Calculated properties

Compound & Space group & Case & Method & Remark & Result & experiment \\
\hline
kesterite Ag$_2$ZnSiS$_4$ & - & - & r2SCAN & - & bulk modulus 68 GPa & - \\
RhCu2Be3 & P4/mmm & - & r2SCAN & - & shear modulus 93 GPa; Young's modulus E 237 GPa & - \\
TaCoSi (210) surface & No. 62 & spin-restricted & r2SCAN & - & work function Φ 4.67 eV & - \\
TaGe$_2$ & No. 180 & dilute P impurity & r2SCAN & - & solution energy of P -0.26 eV; P dissolution enthalpy under solute-saturated conditions 1.13 eV; misfit volume of P -2.7 Å^3; excess of the dissolution enthalpy at saturation over its element-referenced value 1.39 eV & - \\
T2-MgAl$_2$C$_2$ & - & - & r2SCAN & - & heat of formation -0.19 eV/atom & - \\
Rb3W2O8 & P-1 & - & r2SCAN & - & heat of formation -2.22 eV/atom & - \\
Mn4FeGa & C2/m & - & r2SCAN & - & maximum on-site magnetic moment 3.42 Bohr magnetons; saturation magnetisation μ_0M_s 0.00 T; Fermi-level spin polarization magnitude 0.00 %; lowest energy among non-FM spin configurations, referenced to FM -171 meV per magnetic atom & - \\
LiCaAlN$_2$ & No. 2 & - & r²SCAN+U ΔSCF, scaled to measurement & - & estimated position of the lowest-energy 4f–5d absorption of trivalent cerium 1.54 eV & - \\
BaNiGeO & P4/nmm & - & r²SCAN+rVV10 & the magnetic order is undecided & maximum on-site magnetic moment 0.09 Bohr magnetons; saturation magnetisation μ_0M_s 0.02 T; Fermi-level spin polarization magnitude 9 %; lowest energy among non-FM spin configurations, referenced to FM 1 meV per magnetic atom & - \\
PbO$_2$ & No. 58 & - & HSE06 & - & computed E$_g$ 0.08 eV & PbO2 (β, P42/mnm): optical gap 1.7 eV \\
BeAl2SiAs4 & I-4 & - & HSE06 & - & computed min. direct gap 1.81 eV; computed band gap with SOC 1.70 eV; density 3.89 g/cm^3; formation energy with respect to competing phases 17 meV per atom & - \\
Si$_{16}$BC$_{14}$N & No. 121 & - & the study of doping limits (r²SCAN, against HSE06's band edges) & - & lowest Fermi level attainable by p-type doping, referenced to the VBM 1.98 eV; n-type doping limit (E$_{CBM}$ − E$_F$) 0.30 eV; lower of the n-type and p-type doping limits 0.30 eV & - \\
Zr$_5$Sn$_3$C & No. 193 & - & r2SCAN & - & density 7.51 g/cm^3; formation energy with respect to competing phases -20 meV per atom; E$_{coh}$ per atom 5.84 eV/atom; N(E$_F$) 0.64 per eV per atom & - \\
Ti$_6$VMnC$_8$ & No. 10 & - & r2SCAN & - & V/N 9.8 Å³/atom & - \\
Li$_7$RuBi & No. 156 & - & PBEsol & - & heat of formation -0.01 eV/atom & - \\
Rb$_2$LiCuMg$_2$Te$_4$ & No. 21 & sodium incorporated on the magnesium sublattice & the study of a defect (r²SCAN+rVV10, against HSE06's band edges, with one trapped carrier's self-interaction removed) & - & mid-gap defect formation energy in the most favourable chemical-potential limit 0.00 eV & - \\
ZnSiN$_2$ & No. 115 & chlorine at an interstitial site & the study of a defect (r²SCAN, against HSE06's band edges) & - & mid-gap defect formation energy in the most favourable chemical-potential limit 8.96 eV; interstitial incorporation energy of chlorine from its elemental phase, with the Fermi level at the centre of the band gap 6.89 eV & - \\
YAgTe$_2$ & No. 113 & - & r2SCAN & - & net magnetization 0.00 μB per atom & - \\
rhombohedral LaGaO$_3$ & No. 167 & - & r2SCAN & - & net magnetization 0.00 μB per atom & - \\
Ac$_3$AlO$_6$ & No. 14 & - & r2SCAN & - & V/N 15.3 Å³/atom & - \\
AsSBr & P21/c & (10-2) surface & r²SCAN+rVV10 & - & surface formation energy 0.14 J/m² & - \\
NiCoCrNbO$_6$ & No. 148 & - & r²SCAN+rVV10 & - & shear modulus 74 GPa; Young's modulus E 198 GPa & - \\
higher manganese silicide Mn$_4$Si$_7$ & - & - & HSE06 & - & computed min. direct gap 1.32 eV & Mn4Si7 (P-4c2): smallest direct gap 0.9 eV (film, optical absorption) \\
CaMg$_2$Zr$_3$N$_6$ & No. 164 & - & r2SCAN & - & hydrogenic donor binding energy 2.7 meV; donor Bohr radius 51.8 Å; static dielectric constant for point-charge screening 51.1 & - \\